Compound & Space group & Case & Functional & Result & observed \\
\hline
Li7Pt2Bi3 & P-3m1 & - & r2SCAN+D4 & bulk elastic modulus 50 GPa & - \\
rhombohedral CaCdIn(OH)S3 (0001) & R-3m & against: water & DD-RSH-CAM, as a correction to r2SCAN+rVV10 & ionization energy (IE) calculated with the DD-RSH-CAM hybrid functional 7.67 eV; E_vac − E_CBM (DD-RSH-CAM) 5.07 eV & - \\
orthorhombic ZnIn2TiO6 & Ibca & - & HSE06 & atomic volume 11.8 Å^3/atom & - \\
RaRhAl4 & Pmma & - & r²SCAN & magnetization M 0.00 Bohr magnetons per atom & - \\
orthorhombic AgCl & Cmcm & - & rev-vdW-DF2 & atomic volume 25.4 Å^3/atom & AgCl (Fm-3m): volume 21.33 Å³/atom (diffraction) \\
triclinic Cs2CuAlCl6 & P-1 & - & HSE06 & atomic volume 35.4 Å^3/atom & - \\
tetragonal Cu3AsS4 (102) & I-42m & - & r2SCAN+rVV10 & workfunction 5.56 eV & - \\
monoclinic AlMo(PO4)3 & P21/c & Ag(i) & r²SCAN & Ag–host binding energy for a single guest atom -0.47 eV; ΔV on adding one Ag atom 9.8 Å^3; M_tot(host cell + one Ag atom) − M_tot(host cell) 1 μ_B & - \\
tetragonal Th4ZrAgIn2 & I4/mcm & - & r²SCAN & magnetization M 0.00 Bohr magnetons per atom & - \\
monoclinic CuScTi12O26 & C2/m & - & r2SCAN+U & magnetization M 0.00 Bohr magnetons per atom & - \\
rhombohedral MgO & R-3m & - & r²SCAN & bulk elastic modulus 165 GPa & MgO (Fm-3m): bulk modulus 162 GPa (300 K) \\
HfNi5 & F-43m & - & r²SCAN & bulk elastic modulus 205 GPa & - \\
BaCuN & C2/c & neutral N vacancy, N-rich & r²SCAN & energy of formation 1.89 eV & - \\
monoclinic K4CaSi2Se2S4 & C2 & - & HSE06 & magnetization M 0.00 Bohr magnetons per atom & - \\
triclinic ordered CuW0.5Mo0.5O4 & P-1 & neutral V(O) & r²SCAN & net magnetic moment of the vacancy supercell relative to the pristine supercell 1.01 μ_B & - \\
trigonal HfTa2C3 & P-3m1 & - & r²SCAN & bulk elastic modulus 308 GPa & - \\